AlSc₄N₅ (C2/m) by SevenNet-0 (machine-learned potential) → volume per atom 10.9 Å³/atom
Ti₂RbCP (P4mm) by r2SCAN meta-GGA → volume per atom 23.3 Å³/atom
Y2Sc3InN6 (Cm) by DFT (PBEsol) → volume per atom 12.5 Å³/atom
Al₃N₂P (Imm2) by MACE-MPA-0 (machine-learned potential) → volume per atom 13.2 Å³/atom
Zn2CdS3 (Cmc21) by DFT (PBE) → volume per atom 22.0 Å³/atom
Pt₂SSe₃ (Pm) by r2SCAN+rVV10 → volume per atom 20.7 Å³/atom
KCsBr₂ (R3̄m) by PET-OMat-S (machine-learned potential) → volume per atom 43.9 Å³/atom
PbCdSeTe (R3m) by PET-MAD-S 1.6 (machine-learned potential) → volume per atom 28.7 Å³/atom
TiGeSi (C2/c) by r2SCAN meta-GGA → volume per atom 14.9 Å³/atom
Ga3AlP3As (Cm) by DFT-LDA → volume per atom 20.6 Å³/atom
CdMgTe₂ (P3m1) by DFT (PBEsol) → volume per atom 33.8 Å³/atom
W₃ZrO₈ (P1) by SevenNet-0 (machine-learned potential) (remark: doubtful: it relaxed to a cell whose proportions differ from the given one's by over 8%) → volume per atom 11.9 Å³/atom
In2PSb (P3m1) by PET-OMAD-S (machine-learned potential) → volume per atom 29.8 Å³/atom
B1 ScP by r2SCAN meta-GGA → volume per atom 18.9 Å³/atom; vs experimental value: volume 18.74 Å³/atom (diffraction)
C14 Os₂Hf by PET-OMat-S (machine-learned potential) → volume per atom 16.8 Å³/atom
SnCu₃ (P6₃/mmc) by r2SCAN meta-GGA → volume per atom 14.1 Å³/atom; vs experimental value: SnCu3 (Cmcm): volume 14.28 Å³/atom (293 K, diffraction)
Pb₃SSe₂ (Immm) by PET-OMat-S (machine-learned potential) → volume per atom 29.0 Å³/atom
SrPbHfTiO6 (Pmm2) by DFT (PBEsol) → volume per atom 13.1 Å³/atom
Zn₃S₂Se (P3m1) by DFT (PBEsol) → volume per atom 20.3 Å³/atom
Cu₂SeSO₈ (Amm2) by DFT (PBE) → volume per atom 12.2 Å³/atom
TiSiO₄ (P2₁) by rigid-ion Morse (force field) → volume per atom 20.0 Å³/atom
WCd₃N₄ (Pmn2₁) by PET-OMat-S (machine-learned potential) → volume per atom 15.8 Å³/atom
LiGaS2 (R3m) by DFT (PBE) → volume per atom 20.6 Å³/atom; vs experimental value: LiGaS2 (Pna21): volume 20.01 Å³/atom (diffraction)
GaAlSbAs (P3m1) by PET-MAD-S 1.6 (machine-learned potential) → volume per atom 25.9 Å³/atom